Simulation summary

compound; space group; functional; remark; volume [Å³ per atom]; lab value
alpha-NaVO3; C2/c; HSE06+D3; -; 13; NaVO3 (Cc): volume 13.74 Å³/atom (diffraction)
ReSi; P213; PET-MAD (a learned potential that was trained on r2SCAN), at its own relaxed structure and not DFT's; -; 14; volume 13.61 Å³/atom (diffraction)
Ca2ZnSi2O7; P-421m; PBE0; -; 13; volume 12.80 Å³/atom (diffraction)
Ba4Ge3S9Cl2; P63; optB88-vdW; -; 28; volume 27.96 Å³/atom (293 K, diffraction)
Tl₂O₃ (thallic oxide); Ia-3; PBEsol; -; 15; volume 14.65 Å³/atom (diffraction)
HgCl (mercury(I) chloride); I4/mmm; revPBE+D3; -; 28; volume 27.35 Å³/atom (diffraction)
zircon-type holmium orthophosphate; -; PBE0; -; 12; volume 11.86 Å³/atom (diffraction)
CdTl₄I₆; P4/mnc; BLYP; it relaxed far from the starting structure; 49; volume 37.16 Å³/atom (293 K, diffraction)
demicheleite-(I) (BiSI); Pnma; revPBE; it relaxed far from the starting structure; 53; volume 29.62 Å³/atom (diffraction)
antiferroelectric orthorhombic sodium niobium oxide; Pbcm; r2SCAN+rVV10; -; 12; volume 11.88 Å³/atom (diffraction)
Bi2MnTe4; R-3m; revTPSS; -; 32; volume 31.69 Å³/atom (diffraction)
distorted rutile molybdenum dioxide; -; B3LYP; -; 11; volume 10.83 Å³/atom (diffraction)